DFT-r2SCAN predicts that Ge1 Ir2 Pd4 (No. 123) (remark: the magnetic order is undecided) has a largest local moment of 1.03 μ_B, a magnetisation μ0M of 0.00 T, a magnitude of the spin polarisation of the Fermi-level density of states of 0.00 % and an energy by which FM order is favored over the best competing order of -4 meV per magnetic atom.
r2SCAN+rVV10 predicts that the (110) surface of NaGeTaO5 (C2/c) has an ionization energy of 7.02 eV.
DD-RSH-CAM with spin-orbit coupling predicts that Cs1 K1 Sb1 (No. 62) has a theoretical electronic band gap of 1.04 eV.
harmonic phonons in HSE06 (as a correction to r2SCAN's) predicts that Ca1 Nb2 O4 (No. 57) has a HSE06 mean phonon frequency ⟨ω⟩ of 389 cm^-1, a HSE06 zero-point energy of 72.4 meV per atom, a HSE06-calculated lowest vibrational frequency among modes that double the unit cell (negative for an unstable mode) of 32 cm^-1, a maximum phonon frequency (HSE06) of 732 cm^-1, a HSE06 rms displacement of O along one axis at 0 K of 0.0496 angstrom and a HSE06-calculated mean force constant of the oxygen sublattice of 224 N/m.
DFT-r2SCAN predicts that O4 Sb2 Zn1 (No. 135) (temperature: 300) has a c-axis lattice thermal conductivity at 300 K from the Boltzmann transport equation with r2SCAN of 2.76 W/m·K.
DFT-r2SCAN gives Cr3 Cu6 Mo4 O24 Rh1 (No. 148) (remark: without LO-TO splitting) a highest phonon wavenumber at q = 0 (without LO–TO splitting) of 764 cm^-1.
DFT-HSE06 gives As1 Ge1 P1 Zn1 (No. 9) (carriers: both) a HSE06 hole complexity factor of 0.9, an assured HSE06 complexity factor for holes of 0.9, a smallest HSE06-calculated vertical energy distance from the hole band to the next band near the VB edge of 0.03 eV and an average effective mass of the heavier carrier (HSE06) of 0.38 mₑ.
DFT-HSE06 predicts that B2 Ge1 Mg1 O6 (No. 148) has a theoretical smallest direct gap of 6.75 eV and a theoretical band gap in the presence of spin-orbit coupling of 6.59 eV.
Boltzmann equation in r2SCAN gives anatase HfO2 (No. 141) (temperature: 300) a r2SCAN BTE lattice thermal conductivity at 300 K, averaged over x, y and z of 16.62 W/m·K, a lattice contribution to the thermal conductivity along the least conducting axis at 300 K, calculated by solving the BTE with the r²SCAN functional of 9.79 W/m·K, a ratio of maximum to minimum directional lattice thermal conductivity at 300 K from the Boltzmann transport equation with the r2SCAN functional of 2.05, an average relative linewidth ⟨Γ/ω⟩ at 300 K from the r2SCAN phonon Boltzmann equation of 1.40 % and an off-diagonal fraction κOD/κL at 300 K (BTE, r2SCAN) of 1.46 %. Measurements on HfO2 (phase not stated) find a thermal conductivity of 1.67 W/(m K) (311 K).
TASK gives AgCuZnSiTe4 (Pc) a theoretical electronic band gap of 1.72 eV.
r2SCAN+rVV10 gives Na1 Nb1 Te2(10-10) (No. 194) a surface formation energy of 0.50 J/m2.
r2SCAN+U predicts that Ge1 Mg1 O6 W1 (No. 102) has a B0 of 203 GPa.
DFT-r2SCAN predicts that As1 Ge3 O8 (No. 81) has a cell volume per atom of 16.6 Å³/atom.
DFT-PBEsol gives In1 Pt6 Sn1 (No. 123) a B0 of 230 GPa.
DFT-r2SCAN predicts that Nb2 O6 Pb1 (No. 60) has a B0 of 106 GPa.
DFT-PBEsol gives In1 Mo1 Se2 (No. 194) a ΔEf of -0.47 eV per atom.
PBEsol+DMFT at 600 K with no U on the anions gives rhombohedral CuFeO2 (double counting: following, bands: pbesol, kelvin: 600, wavelength: 633) a PM-state gap in the DMFT optical-response calculation of 1.8 eV, a 633 nm optical reflectivity within DMFT of 20 %, a DMFT-calculated linear absorption coefficient for 633 nm light of 0.3 per μm, an E(α = 5 μm⁻¹) in DMFT (insulator) of 2.6 eV and a solar absorptance αs of the 200 nm insulating film (DMFT) of 20 %. In experiments on CuFeO2 (R-3m), the optical gap is 1.47 eV (at an unstated temperature).
DFT-HSE06 gives In3 P1 S3 (No. 20) a cell volume per atom of 27.1 Å³/atom.
r2SCAN with independent particles and HSE06's gap, at 589 nm predicts that NaScTi15O32 (Pmm2) (gap: HSE06, wavelength: 589, thickness: 500) has a refractive index at 589 nm (for photon energies below the direct gap) of 2.03 and a birefringence Δn at 589 nm for a photon energy below the direct gap of 0.408.
DFT-r2SCAN gives MgNb6O16 (Pm) a magnetic moment per atom of 0.00 μB per atom.
DFT-r2SCAN gives Ir3 O1 Ta5(11-22) (No. 193) a surface formation energy of 2.52 J/m2.
DFT-HSE06 predicts that As1 B1 O3 (No. 33) has a theoretical smallest direct gap of 6.36 eV.
r2SCAN+rVV10 gives Ca2Sn3O8 (R-3m) a ΔEf of -2.39 eV per atom.
G₀W₀@r2SCAN gives Ag2Au3Ga (C2/c) a G0W0 quasiparticle lifetime of electrons 2 eV above the Fermi level of 15.3 fs, an electron inelastic mean free path λ at 2 eV in the G0W0 approximation of 16.3 nm, an electron inelastic mean free path λ at 5 eV in the G0W0 approximation of 3.1 nm, a G0W0 quasiparticle lifetime of holes 2 eV below the Fermi level of 16.2 fs and a hole IMFP at 2 eV (G0W0) of 14.1 nm.